Q: What does r2SCAN give for Ta6Ni7Ir2Pt5 (Cm)?
A: The E_form is -0.56 eV atom⁻¹.

Q: What does r2SCAN give for rock-salt MnS?
A: The E_form is -1.08 eV atom⁻¹.
Experiment gives it a formation enthalpy of -214 kJ/mol (298 K, thermochemical tables).

Task: estimate the r2SCAN result for RbBaAuO2 (Cmcm).
Answer: volume per atom 21.8 Å³/atom

Q: What does HSE06 give for BaCu2SnSe4 (Ama2)?
A: The calculated direct band gap is 1.54 eV.
In the lab, it shows a band gap of 1.8 eV.

Task: estimate the HSE06 result for LaTeF (P63/mmc).
Answer: calculated direct band gap 1.63 eV, density ρ 6.54 g/cc and decomposition energy (negative if stable) 13 meV atom⁻¹

Q: What does PBE give for V3B (Cmcm)?
A: The volume per atom is 11.3 Å³/atom.

Task: estimate the LAK result for RbP (P212121).
Answer: density ρ 3.10 g/cc and decomposition energy (negative if stable) 9 meV atom⁻¹

Task: estimate the r2SCAN result for Ti2AgAu (Pmm2) (spin-paired calculation).
Answer: shear modulus 47 GPa and Young's modulus E 126 GPa

Q: What does r2SCAN+rVV10 give for Fe2CoIr (P4/mmm)?
A: The volume per atom is 12.4 Å³/atom.

Task: estimate the r2SCAN+rVV10 result for CaNb2N4 (P2/c).
Answer: E_form -1.26 eV atom⁻¹

Task: estimate the an optimally tuned hybrid with spin-orbit coupling result for ordered Ba0.5Sr0.5HgO2 (R-3m).
Answer: calculated band gap 4.90 eV

Task: estimate the PBE result for Hf2IrGe (Cmc21).
Answer: magnetic moment per atom 0.00 Bohr magnetons per atom

Task: estimate the r2SCAN result for TiV2S4 (C2/m).
Answer: highest magnetic moment on any atom 1.92 Bohr magnetons, saturation magnetization 0.00 T and unsigned degree of spin polarisation at E_F 0.0 %

Q: What does r2SCAN give for CsAl(SO4)2 (P-3)?
A: The density ρ is 3.33 g/cc, the decomposition energy (negative if stable) is -40 meV atom⁻¹ and the cohesive energy is 4.81 eV atom⁻¹.

Q: What does r2SCAN give for LiAl(CO3)2 (P-31c)?
A: The bulk modulus B is 85 GPa.

Q: What does r2SCAN give for MoN (Pnma)?
A: The bulk modulus B is 349 GPa.
Experimentally, MoN (P63mc) has a bulk modulus of 345 GPa (powder, synchrotron X-ray diffraction in a diamond anvil cell).

Task: estimate the r2SCAN+U, with Eu²⁺ and U = 5 eV result for CaEu(CO3)2 (P21/m).
Answer: lowest-lying empty 4f level position calculated with r2SCAN + Hubbard U 12.4 eV and uppermost filled 4f level position calculated with r2SCAN + Hubbard U 1.6 eV

Task: estimate the PBE result for LuSF (P63mc).
Answer: magnetic moment per atom 0.00 Bohr magnetons per atom

Q: What does HSE06 give for Rb2AgP (Cmcm)?
A: The magnetic moment per atom is 0.00 Bohr magnetons per atom.

Q: What does r2SCAN give for Hf2(CN2)N2 (Immm)?
A: The bulk modulus B is 145 GPa.

Task: estimate the r2SCAN+rVV10 result for 1T-SiTe2 (P-3m1).
Answer: magnetic moment per atom 0.00 Bohr magnetons per atom

Task: estimate the r2SCAN+rVV10 result for KH3C2O6 (R-3).
Answer: density ρ 2.09 g/cc, decomposition energy (negative if stable) 11 meV atom⁻¹ and cohesive energy 4.80 eV atom⁻¹

Q: What does r2SCAN give for Zr2Co3Si (P63/mmc)?
A: The E_form is -0.48 eV atom⁻¹.

Task: estimate the r2SCAN result for Mg3SiS4Br2 (P-1).
Answer: E_form -1.42 eV atom⁻¹